monoclinic HfVSe4 (P2_1/m), sheet, 1-layer | rVV10 | work function φ: 5.58 eV
tetragonal SrRu2SiP (I4mm) | r2SCAN | lattice parameter a: 4.141 Å | length of lattice vector c: 10.51 Å | ρ: 6.430 g cm⁻³ | mean nearest-neighbor separation: 2.524 Å | closest atom–atom distance: 2.321 Å
rhombohedral Mg2Hf2Pt3 (R-3m), zirconium at the hafnium position, 1 in every 8 substituted | MS-B86bl (remark: doubtful: it includes the strain energy of another functional's geometry) | substitutional energy: 0.09 eV
Nb2Te3 (C2/m) | PBEsol | lattice parameter a: 14.86 Å | cell length b: 3.637 Å | length of lattice vector c: 10.49 Å | ρ: 8.047 g cm⁻³ | mean nearest-neighbor separation: 2.766 Å | conventional unit cell angle β: 124.1 °
orthorhombic GeSiCSn (Pmm2), (010) facet, t_film = 5.6 Å | r2SCAN+D3(BJ) | D(E) averaged from about 0.2 eV below to about 0.2 eV above EF: 0.412 states/eV per atom
monoclinic CoSbO4 (C2/c) | PET-OMat-S (machine-learned potential) | VRH shear modulus G: 23.19 GPa | Young's modulus E in the Hill approximation: 59.62 GPa | maximum zone-centre vibrational frequency of the computational cell: 728.5 1/cm | ν (Hill average): 0.285 | polycrystalline P-wave velocity: 3.915 km/s | transverse acoustic velocity vT in polycrystalline form: 2.145 km/s
hexagonal MgNi (P6_3/mmc) | r2SCAN+rVV10 (remark: doubtful: it includes the strain energy of another functional's geometry) | ΔEf: -0.08 eV/atom
orthorhombic IrIn3 (Pnma), (110) facet, t_film = 13.9 Å | HSE06 | calculated energy band gap: 0.00 eV; vs expt.: bulk IrIn3 (P42/mnm): band gap 0 eV (metallic, no gap)
triclinic Fe3AlInSi3 (P-1) | HSE06 | ΔE_mix vs. P-1 Fe3Al2Si3 and P-1 Fe3In2Si3: -14.16 meV per atom
CaGa3Al (I4mm), (100) surface, 8.6 Å film | PET-OMat-S (machine-learned potential) | specific surface energy: 0.61 J m⁻²
orthorhombic copper germanium selenide (Imm2), sulfur at the selenium position (next to 3 Cu and 1 Ge), 1 in every 15 substituted | PBEsol (remark: doubtful: it relaxed to a cell whose proportions differ from the given one's by over 8%) | D(E) averaged from about 0.4 eV below to about 0.4 eV above EF: 0.190 states/eV per atom
monoclinic Sc3In2AlN6 (P2/m) | optPBE-vdW | calculated maximum gap around the Fermi energy: 1.028 eV | calculated energy separation between the highest filled and lowest empty states: 1.028 eV